Simulation summary

| Crystal | Symmetry | System | Method | Remark | Average volume per atom [Å³ per atom] | experiment |
|---|---|---|---|---|---|---|
| Pb2ZrTiO6 (PZT 50/50) | P4/mmm, #123 | - | DFT (PBEsol) | - | 13.2 | - |
| Mo3SnS8 | Pmm2 | +1.2% biaxial strain in the (010) plane | GFN1-xTB (tight binding) | doubtful: it relaxed to a cell whose proportions differ from the given one's by over 8% | 18.4 | - |
| LaHg2 | P6/mmm | -1% biaxial strain in the (0001) plane | DFT (PBE) | - | 26.8 | unstrained LaHg2 (P6/mmm): volume = 25.83 Å³/atom (diffraction) |
| Mg4SnN4 | P-43m | - | DFT (PBE) | - | 13.8 | - |
| MgCd2ZnTe4 | Cm, #8 | +1% [001] uniaxial strain | MACE-MPA-0+D3(BJ) (machine-learned potential) | - | 33.0 | - |
| MgFeO2 | R-3m, #166 | - | DFT (PBEsol) | - | 9.4 | - |
| CoWP | Pnma, #62 | - | DFT (PBE) | - | 12.2 | - |
| zinc-blende germanium carbide | F-43m, #216 | - | r2SCAN meta-GGA | - | 11.9 | - |
| In2AlP3 | P3m1, #156 | +1.6% [0001] uniaxial strain | GFN1-xTB (tight binding) | - | 24.8 | - |
| GaAlSb2 | R3m | - | DFT (PBE) | - | 30.1 | - |
| L12 TaIr3 | Pm-3m, #221 | - | DFT (PBE) | - | 15.1 | volume = 14.67 Å³/atom (diffraction) |
| Ta2S5 | C2/m, #12 | P = 2 GPa | PET-OMAD-S (machine-learned potential) | doubtful | 23.2 | - |
| CdHgSe2 | R3m | - | SevenNet-l3i5 (machine-learned potential) | - | 30.4 | - |
| ZnSnO3 (zinc metastannate) | C2/m, #12 | +2% [010] uniaxial strain | DFT (PBEsol) | - | 12.4 | - |
| HInO2 | Pmn2_1, #31 | P = 10 GPa | r2SCAN meta-GGA | - | 9.4 | HInO2 (Pmn21) at ambient pressure: volume = 9.80 Å³/atom (diffraction) |
| CrGaO3 | R32, #155 | under biaxial strain of +1.5% in the (0001) plane | DFT (PBEsol) | - | 9.8 | - |